compound; space group; system; theory; remark; result; expt.
V6Ni16Si7; #225; Ge substitutional on Si (site 2 of 2), 1-in-7 replacement; DFT (PBE); -; "density of states within about 0.4 eV of the Fermi energy 0.929 states/eV per atom; spin polarisation in the vicinity of the Fermi level 19.14 %; cell spin magnetic moment 7.945 μ_B; largest local spin magnetic moment μ_spin 0.964 μ_B"; -
ordered GaTe0.5Se0.5; #160; atomically thin sheet, 2-layer stack; DFT (r2SCAN); doubtful; IP 5.03 eV; -
Cd4TeSe2S; #111; -; DFT (PBE); -; V/N 30.8 Å³/atom; -
FeRu3; #194; (0001) surface, slab thickness = 6.2 Å; RPBE; doubtful: it includes the strain energy of another functional's geometry; surface energy σ 2.45 J m-2; -
Al2Ga2PSb3; #38; -; DFT (PBEsol); -; formation energy -0.15 eV per atom; -
TiMoSeTe3; #156; Br substitutional on Se, 1-in-4 replacement; rev-vdW-DF2; -; density of states within about 0.4 eV of the Fermi energy 0.532 states/eV per atom; -
rutile GeO2; -; (100) surface, slab thickness = 6.6 Å; HSE03; -; computed band gap Eg 3.76 eV; bulk GeO2 (rutile, P42/mnm): band gap 4.68 eV (10 K, optical absorption)
YLuCl6; -; atomically thin sheet; DFT (r2SCAN); -; electron affinity χ 2.96 eV; -
Cu2Sb-type MnAlGe; #129; (100) surface, slab thickness = 9.6 Å; DFT (LDA); -; vacuum work function 4.56 eV; -
Pt2Rh; -; (0001) thin film, approx. thickness: 14 Å, orientation: {111} (parent cubic basis); DFT (PBE); -; density of states within about 0.2 eV of the Fermi energy 2.049 states/eV per atom; -
ordered Ge2.5Si0.5N4; #6; Al substitutional on Ge (site 3 of 5), doped with 10% aluminum; DFT (PBEsol); -; "lattice parameter along the a axis 8.016 Å; length of lattice vector b 3.048 Å; c-axis length 7.988 Å; ⟨dNN⟩ (dopant site, 4-fold coordination) 1.857 Å; volume change per atom 0.353 %"; -
BiSb3Se3Te3; #8; neutral Sb-on-Se antisite defect (next to 3 Bi and 3 Sb), 30-atom supercell; PBE+D3(BJ); doubtful; "cell spin magnetic moment 0.421 μ_B; largest local spin magnetic moment μ_spin 0.035 μ_B"; -